First-principles data

1. SnHf6Si in Pm-3, #200: r²SCAN bulk modulus 119 GPa
2. InNbTaSi in P-3m1, #164: GGA-PBEsol elastic constant C33 177.3 GPa, elastic constant C44 117.8 GPa, Poisson's ratio (Hill average) 0.303, longitudinal speed of sound in a polycrystal 4.791 km/s, transverse speed of sound in a polycrystal 2.545 km/s, elastic Debye temperature 318.6 K
3. Co4Cu3 in I4/mmm: EAM (force field) shear modulus (Hill average) 59.02 GPa, Young's modulus (Hill average) 155.6 GPa, elastic constant C11 252.2 GPa, elastic constant C12 59.97 GPa, elastic constant C13 120.0 GPa, elastic constant C33 179.8 GPa
4. Zn6S3Se2Te in R3m, #160: GGA-PBEsol formation energy -0.65 eV per atom
5. Fe3Ge in Fm-3m, #225: BEEF-vdW magnetic moment 1.32 μB per atom; vs experiment: saturation moment per atom 1.323 μB (saturation magnetisation)
6. PtRe3S4Te4 in R3m, #160: HSE calculated band gap 0.00 eV
7. CsPbBr3 in Cmcm, +2% uniaxial strain along [100]: GGA-PBEsol calculated band gap 2.51 eV
8. α-tungsten monoboride in I41/amd, #141: HSE formation energy -0.39 eV per atom; vs experiment: formation enthalpy -63 kJ/mol (α, tetragonal Bg α-MoB-type, 298 K)
9. MoLi6O6 in R-3, #148: r²SCAN elastic constant C13 37.01 GPa, elastic constant C33 123.3 GPa, elastic constant C44 58.99 GPa, Poisson's ratio (Hill average) 0.240, longitudinal speed of sound in a polycrystal 6.543 km/s, transverse speed of sound in a polycrystal 3.828 km/s
10. Mn4KAs3 in P4/mmm, #123: optPBE-vdW (remark: doubtful: it relaxed to a cell whose proportions differ from the given one's by over 8%) formation energy -0.21 eV per atom
11. GaAlIn6Sb8 in Amm2, #38: B1WC calculated smallest direct gap 0.537 eV
12. PtAgRu6 in P2/m: GGA-PBEsol density 13.54 g/cm³, mean distance to the nearest neighbour 2.631 Å, lattice constant a 4.670 Å, lattice constant b 2.690 Å, lattice constant c 9.017 Å, β of the conventional cell 100.0 °
13. Ni3Zn in I4/mmm, #139, cell parameters taken from NbNi3: r²SCAN density of states within about 0.2 eV of the Fermi level 0.888 states/eV per atom, mean Fermi velocity 2.689 10⁵ m/s, spin polarisation near the Fermi level -65.55 %, largest spin moment on one atom 0.783 μB
14. AuBe5-type Ni5U, ε_biax = +1% in the (001) plane: r2SCAN+SOC volume 12.6 Å³ per atom
15. Ti3Pt12Cu in P4/mmm: LDA calculated band gap 0.00 eV
16. Pd2Ta5 in I4/mmm, #139: LDA (remark: doubtful: it includes the strain energy of another functional's geometry) formation energy -0.21 eV per atom
17. Pb3Sc2Cr2As2O5 in I4/mmm: r²SCAN magnetic moment 0.00 μB per atom
18. α-Cr2Ti: WC density of states within about 0.2 eV of the Fermi level 0.546 states/eV per atom
19. Rh2Pt4In7Sn in Pm: GGA-PBEsol volume 20.5 Å³ per atom
20. A15 SnMo3 in Pm-3n, #223: SOGGA bulk modulus 241 GPa
21. SnGeSi2O8 in Pm, #6: GW (G0W0@r2SCAN) calculated band gap 4.97 eV
22. Lu3PBi2 in P-3m1: vdW-DF-cx density of states within about 0.2 eV of the Fermi level 0.225 states/eV per atom
23. Al2TeS in P4/mmm, #123: MACE-MPA-0 (machine-learned potential) bulk modulus 49 GPa
24. Ba2ZnWO6 in Fm-3m: GGA-PBEsol (remark: without LO-TO splitting) highest zone-center phonon 810 cm⁻¹; vs experiment: highest zone-centre phonon 822 cm⁻¹ (powder, Raman)
25. Pb5Sr3O8 in Cm, #8: HSE volume 18.3 Å³ per atom
26. WTaSi4 in P4/nmm, #129: r²SCAN volume 13.9 Å³ per atom
27. V3Ag in Pm-3m, at 2.5 GPa: r²SCAN volume 14.1 Å³ per atom
28. Fe5B2Si in I4/mcm, #140: BEEF-vdW density of states within about 0.4 eV of the Fermi level 0.846 states/eV per atom, spin polarisation near the Fermi level -42.07 %, largest spin moment on one atom 2.046 μB
29. GeSnO2Br2 in P4mm: r2SCAN+rVV10 formation energy -1.07 eV per atom
30. Cd7ZnSeTe7 in R3m, +2% biaxial strain in the (0001) plane: r²SCAN volume 34.4 Å³ per atom
31. ZrMoSi in Pnma: vdW-DF-cx density of states within about 0.4 eV of the Fermi level 0.483 states/eV per atom
32. rhombohedral barium bismuth oxide, [0001], [11-20] shear strain component = +2.4%: GGA-PBEsol (remark: doubtful: the cells may differ in a second way, such as a distortion that only some of them made, so their differences needn't come from the stated change) calculated smallest direct gap 1.132 eV